First-principles data

Li2Cu3Ga (01-12) surface [No. 166] by r2SCAN -> WF 2.87 eV
Al5Sb3Te3 [No. 25] by G0W0 with spin-orbit coupling -> calculated band gap 1.89 eV
ordered Mg1.875Hg0.125TaN3 [No. 1] by r²SCANh -> heat of formation -1.19 eV/atom
lithium boron nitride (Li3BN2) [No. 136] by r²SCAN+rVV10 -> heat of formation -0.98 eV/atom [lab value: formation enthalpy -0.923 eV per atom (give or take 0.029)]
SrNi2Zn [Pmma] by r2SCAN -> incompressibility 56 GPa
Ca2CoGe2O7 (101) surface [No. 113] by r2SCAN -> ionization potential 4.09 eV
Er7PtS5 [Cmcm] by r2SCAN -> shear modulus of elasticity 51 GPa, Young's modulus (Y) 130 GPa
Hf2Ni2Pd [No. 127] by r2SCAN -> heat of formation -0.59 eV/atom
TiNiSi-type MnCoSi by r2SCAN -> ωp,min over all directions 2.77 eV, max. eigenvalue of the ωp tensor 3.11 eV, Drude plasma frequency for E ∥ a 3.11 eV, plasma frequency for light polarized along b 2.77 eV, ωp,c 3.05 eV, r.m.s. velocity on the Fermi surface 4.35 10⁵ m/s
AcIr3Ga2 (20-21) surface [No. 191] by r2SCAN -> WF 3.96 eV
NaPt3B [No. 191] by r2SCAN -> incompressibility 173 GPa
ScNbNi2Sn2 (10-14) surface [No. 160], spin polarization neglected by r2SCAN (remark: may be polar) -> specific surface energy 1.91 J/m^2
monoclinic germanium phosphide [No. 12] by r²SCAN+rVV10 -> crystal density 4.02 g/cc, energy relative to the most stable decomposition products -13 meV atom⁻¹, cohesive energy Ec 3.82 eV/atom [lab value: GeP (tetragonal high-pressure phase (distorted NaCl), quenched, I4mm): density 4.9 g/cm³ (X-ray density)]
BaHfN2 [No. 129] by r2SCAN -> volume 17.9 Å³/atom
ordered VSe1.5S0.5 [No. 187], Va_Se^0 by r²SCAN+rVV10 -> ΔM_tot per vacancy 1.66 μ_B
Ba2NbN3 [C2/c] by DD-RSH-CAM with spin-orbit coupling -> calculated smallest vertical gap relative to the band gap Eg, both from DD-RSH-CAM 0.02 eV
BaBiO3 [Pm-3m] by r²SCAN+rVV10 -> magnetization M 0.00 μB/atom
SrPdGa3 (111) surface [No. 63] by PBEsol -> specific surface energy 1.08 J/m^2
Mg4TeSe3 [P-43m] by HSE06 -> calculated band gap 3.02 eV
ZrPd2Cu [No. 139], Va_Cu^0 by r²SCAN with the RPA's correction -> RPA-corrected copper vacancy formation energy 1.43 eV
SmBi2O4Br [No. 123] by r²SCAN+D4 (remark: 4f moments left out) -> magnetization M 0.00 μB/atom
Ti4SiN2 [Cmcm] by r2SCAN -> shear modulus of elasticity 118 GPa, Young's modulus (Y) 298 GPa
barium polonide (BaPo) [No. 225] by HSE06 -> calculated band gap 2.06 eV
FeNi31 [I4/mmm] by r2SCAN -> maximum magnetic moment on an individual atom 3.10 μ_B, saturation magnetization 0.87 T, magnitude of the spin polarisation of the Fermi-level density of states 75 %, energy of the lowest non-ferromagnetic order relative to the ferromagnetic state 40 meV per magnetic atom